Computed values

compound	symmetry	case	functional	result	experimental value
TiTe2	Pa-3	-	rev-vdW-DF2	electronic DOS in a window of about ±0.4 eV centered on the Fermi energy 1.318 states/eV per atom; spin polarization around the Fermi energy 13.84 %; isotropic shear modulus μ (Hill approximation) 25.81 GPa; E_VRH 68.86 GPa; largest single-site spin moment (m_max) 0.190 Bohr magnetons; relative energy (octahedral 1T polymorph taken as zero) 247.6 meV/atom	-
CuAu-ordered GaP0.5As0.5	-	under biaxial strain of +1% in the (001) plane	GW (G0W0@PBE)	calculated band gap 1.50 eV	unstrained GaP0.5As0.5 (alloy, F-43m): band gap = 2.0 eV (300 K)
rhombohedral CaLa2SiO6	#148	-	HSE06 hybrid DFT	calculated direct band gap 6.502 eV; isotropic shear modulus μ (Hill approximation) 59.51 GPa; E_VRH 158.2 GPa; C11 258.5 GPa; C12 103.2 GPa; C13 98.77 GPa	-
orthorhombic InWN3	#26	-	SG4	optical transition energy (median) 3.697 eV	-